Simulation summary

InHf3C2 MAX phase / r²SCAN / shear modulus 119 GPa / Young's modulus 286 GPa
magnesium cadmium oxide MgCd2O3 (Cmc21) / HSE06 / computed Eg (direct) 2.26 eV / D_calc 5.63 g/cm3 / E_hull (compound itself excluded from the hull) 39 meV atom⁻¹
Pd4Ge (P-1), (113) surface / RPBE / E_vac − EF 4.7 eV
PbSrGeO4 (P212121) / HSE06 / computed E_gap 4.8 eV
Fe-Ir compound Fe3Ir13 (Amm2) / r²SCAN / formation energy E_f of the most favorable swap defect between two different elements -0.22 eV
thallium mercury tin telluride Tl2HgSnTe4 (I-42m) / HSE06 with spin-orbit coupling where it matters, averaged at 300 K, over all directions / ⟨mh*⟩ (HSE06) 0.40 m₀
FeSi31B16P16 (C2) / r²SCAN / shear modulus 103 GPa / Young's modulus 242 GPa
pyroxene LiGe2VO6 / r2SCAN+U / mean atomic volume 11 Å3/atom; vs observed: volume 11.04 Å³/atom (diffraction)
lacunar spinel Mo4GaS8 (F-43m) / r²SCAN / formation enthalpy -0.9 eV per atom
sodium gadolinium oxide NaGdO2 (R-3m) / r²SCAN / D_calc 6.17 g/cm3 / E_hull (compound itself excluded from the hull) 22 meV atom⁻¹ / E_coh 5.63 eV per atom
Co-Pt compound CoPt3 (Pm-3m) / r²SCAN / bulk modulus B 244 GPa
Nb5In2 (I4/mmm), (001) surface / the study of adsorption in HSE06+D4 (starting from r2SCAN's structures) / H adsorption energy (HSE06+D4) -0.90 eV / N adsorption energy (HSE06+D4) -2.57 eV / hydrogen adsorption energy minus nitrogen adsorption energy using HSE06 with the D4 dispersion correction 1.67 eV
plutonium niobium oxide PuNbO4 (C2/c) / r²SCAN / computed E_gap 0.7 eV
gallium tin telluride Ga2SnTe4 (I-4) / r2SCAN+rVV10 / mean atomic volume 32 Å3/atom
Cu2GeTeS2 (Cc), (11-2) slab / r²SCAN / E_surf 0.3 J/m²
nickel vanadium oxide Ni2V4O9 (P-1) / r2SCAN+U / computed Eg (direct) 0.69 eV